crystal; space group; method; V/N [Å3/atom]; experimental value
L12 AuTi3; -; r2SCAN meta-GGA; 16.7; volume = 17.83 Å³/atom (diffraction)
BaSrBi4O12; P2/m; DFT (PBEsol); 16.7; -